Computed values

monoclinic ordered Ga₀.₇₅Al₀.₂₅P₀.₅As₀.₅ (space group Cm, No. 8), (0 1 0) facet, 9.8 Å film; HSE06@PBE; electron affinity 4.13 eV
silicon-III, (1 1 0) facet, 4.7 Å film, hydrogen-capped; WC; electron affinity 3.00 eV
4H-Ge (space group P63/mmc), (0001) surface, 19.7 Å film, hydrogen-capped; GGA-PBEsol; electron affinity 4.18 eV
cubic CsKSe (space group F4̄3m, No. 216), (1 1 0) facet, 14.2 Å film; GGA-PBEsol; electron affinity 1.72 eV
orthorhombic ordered Zr₀.₅Ti₀.₅O₂ (space group Pmn2₁, No. 31), (1 0 0) facet, 5.8 Å film; GGA-PBEsol; electron affinity 3.43 eV
MgO (space group Fm-3m), (001) surface, 4.3 Å film; HSE06@PBE; electron affinity 1.73 eV [observed: MgO (Fm-3m): electron affinity = 0.85 eV]
anatase-type ZrO2 (space group I41/amd), (001) surface, 10.7 Å film; SCAN; electron affinity 2.50 eV [observed: ZrO2 (phase not stated): electron affinity = 2.5 eV]
rhombohedral SSeW (space group R3m, No. 160), free-standing 2D crystal, 3 layers; HSE06@PBE (remark: doubtful); electron affinity 4.82 eV
WZ gallium arsenide, (112̄0) facet, 12.0 Å film; PBE+D3(BJ); electron affinity 3.68 eV [observed: GaAs (cubic, F-43m): electron affinity = 4.07 eV]
zinc-blende gallium bismuthide, (1 1 0) facet, 11.2 Å film; r²SCAN; electron affinity 4.05 eV
rhombohedral ordered In₀.₄Ga₀.₂Al₀.₄P (space group R3m, No. 160), (112̄0) facet, 4.0 Å film; r²SCAN; electron affinity 3.59 eV
monoclinic AlInO₃ (space group C2/m, No. 12), (1 0 0) facet, 19.2 Å film; LDA; electron affinity 4.76 eV
orthorhombic S₄SnTi (space group Imma, No. 74), (1 1 0) facet, 5.1 Å film; LDA; electron affinity 5.43 eV
trigonal ordered Hg₀.₅Zn₀.₅S₀.₅Se₀.₅ (space group P3m1, No. 156), (112̄0) facet, 6.1 Å film; RPBE; electron affinity 3.79 eV
β-Ge3N4 (space group P63/m), (0001) surface, 7.7 Å film; GGA-PBE; electron affinity 5.18 eV
sphalerite zinc selenide, (1 1 0) facet, 14.2 Å film; PBEsol+D3(BJ); electron affinity 4.18 eV [observed: electron affinity = 4.12 eV ((110) face, photoemission ionisation energy minus band gap)]